First-principles data

According to HSE06, potassium bromide (KBr) (space group Pm3̄m) has a calculated energy band gap of 5.1 eV. In the lab, KBr (Fm-3m) shows a band gap of 7.5 eV.

At the HSE06@PBE level, cadmium selenite (CdSeO₃) (space group Pnma) (+2.25% shear strain between [010] and [100]) shows a calculated energy band gap of 4.6 eV.

According to HSE06@PBE, cadmium sulfite (CdSO₃) (space group P2₁/m) (on the lattice of PbSO3) has a calculated energy band gap of 3.2 eV.

According to PBEsol, B1 potassium chloride has a calculated energy band gap of 5.2 eV. In the lab, it shows a band gap of 8.7 eV.

According to r²SCAN+rVV10, WTi₂VSe₈ (space group Cmm2) has a calculated energy band gap of 0.0 eV.

According to HSE03, hafnium oxide (HfO₂) (space group I4/m) has a calculated energy band gap of 5.3 eV. When HfO2 (phase not stated) is measured, the band gap is 5.9 eV.

At the PBEsol level, potassium niobate (KNbO₃) (space group R3̄) shows a calculated energy band gap of 4.0 eV.

At the WC level, HfTi₃O₈ (space group Cmmm) shows a calculated energy band gap of 1.9 eV.

At the PBEsol0 level, In₆SbAs₂P₃ (space group P31m) shows a calculated energy band gap of 1.0 eV.

At the r²SCAN+rVV10 level, PbSi₄C₃Ge₂ (space group R3m) (at 4 GPa) shows a calculated energy band gap of 0.0 eV.

According to r2SCAN, rock salt barium oxide has a calculated energy band gap of 2.4 eV. Measurements on BaO (Fm-3m) find a band gap of 4.2 eV (single crystal).

According to HSE03, GaNbS4 (space group P2/m) (-1.5% biaxial strain in the (100) plane) (remark: doubtful: the step to a band edge, which was taken from another method's bands, may not hold here) has a calculated energy band gap of 0.0 eV.